NaTl7Sn8P8S32 (space group P1, no. 1) / HSEsol / mean atomic volume 24.4 A^3/atom
Cu2CdSiSe3S (space group Pmn21, no. 31) / DFT (r2SCAN) / mean atomic volume 21.6 A^3/atom
Ba2YGaTe5 (space group Cmc21, no. 36) / r²SCAN+rVV10 / mean atomic volume 35.5 A^3/atom [experimental value: volume = 34.73 Å³/atom (153 K, diffraction)]
Tc4Fe3Ga2 (space group P-1), no spin / DFT (r2SCAN) / mean atomic volume 12.8 A^3/atom
Sr7Mg16NiO24 (space group P1) / PBE0 / mean atomic volume 12.1 A^3/atom
Lu24Cu7NbO48 (space group P1, no. 1) / r²SCAN+U / mean atomic volume 12.3 A^3/atom
NaBi4Te7 (space group P-3m1, no. 164) / r²SCAN+rVV10 / mean atomic volume 33.9 A^3/atom
Er2SbSe (space group Pmmn) / DFT (r2SCAN) / mean atomic volume 25.9 A^3/atom
Mg18Zn18OSe17S18 (space group P3m1, no. 156) / r²SCANh / mean atomic volume 22.3 A^3/atom
Ag3BiSe4 (space group C2/m, no. 12) / r²SCAN+rVV10 / mean atomic volume 22.7 A^3/atom
ZrTa2Pd9 (space group I4/mmm, no. 139) / DFT (r2SCAN) / mean atomic volume 15.5 A^3/atom
B2 VTc / DFT (r2SCAN) / mean atomic volume 13.6 A^3/atom [experimental value: volume = 13.84 Å³/atom (diffraction)]
ZnFeGaO4 (space group Imma) / DFT (r2SCAN) / mean atomic volume 10.5 A^3/atom
InGeSe3 (space group P-31m, no. 162) / vdW-DF3-opt2 / mean atomic volume 25.6 A^3/atom
Pd8Ge2Te (space group C2/m, no. 12) / DFT (r2SCAN) / mean atomic volume 15.9 A^3/atom
Sr2La2O5 (space group R-3m, no. 166) / DFT (r2SCAN) / mean atomic volume 17.0 A^3/atom
Sr2YTaO6 (space group I4/m, no. 87) / DFT (r2SCAN) / mean atomic volume 14.1 A^3/atom [experimental value: Sr2YTaO6 (P21/c): volume = 14.04 Å³/atom (293 K, diffraction)]
Sr15Ge16IrO48 (space group I-42m) / DFT (r2SCAN) / mean atomic volume 11.0 A^3/atom
NaCuS2 (space group Pnnm, no. 58) / r²SCAN+rVV10 / mean atomic volume 19.2 A^3/atom
Ti8C3N (space group P63mc, no. 186) / DFT (r2SCAN) / mean atomic volume 13.0 A^3/atom
KP3O8 (space group P-3, no. 147) / DFT (r2SCAN) / mean atomic volume 12.4 A^3/atom
Tm4Rh7Ge6 (space group Im-3m) / DFT (r2SCAN) / mean atomic volume 16.7 A^3/atom
PrZnSbO (space group P4/nmm, no. 129) / DFT (r2SCAN) / mean atomic volume 21.2 A^3/atom
Ti3Pd12Hg (space group P4/mmm, no. 123) / DFT (r2SCAN) / mean atomic volume 15.1 A^3/atom
La2MgPd2 (space group P4/mbm) / DFT (r2SCAN) / mean atomic volume 25.1 A^3/atom
Nd3CuSnS7 (space group P63, no. 173) / hybrid DFT (HSE06) / mean atomic volume 22.7 A^3/atom
Ca7MgTi16O40 (space group Fmm2, no. 42) / r²SCANh / mean atomic volume 12.6 A^3/atom
Nb3O2Te4 (space group C2/m, no. 12) / r²SCAN+rVV10 / mean atomic volume 24.4 A^3/atom
ordered Hg0.5Cd0.5O (space group C2/m, no. 12) / DFT (r2SCAN) / mean atomic volume 16.2 A^3/atom [experimental value: volume = 15.04 Å³/atom (diffraction)]
Cd31ReO16Te16 (space group C2, no. 5) / DFT (r2SCAN) / mean atomic volume 23.7 A^3/atom
Li2Pd3Cu3 (space group Pmmm, no. 47) / DFT (r2SCAN) / mean atomic volume 12.7 A^3/atom
Hg4SeS3 (space group P3121) / DFT (r2SCAN) / mean atomic volume 26.1 A^3/atom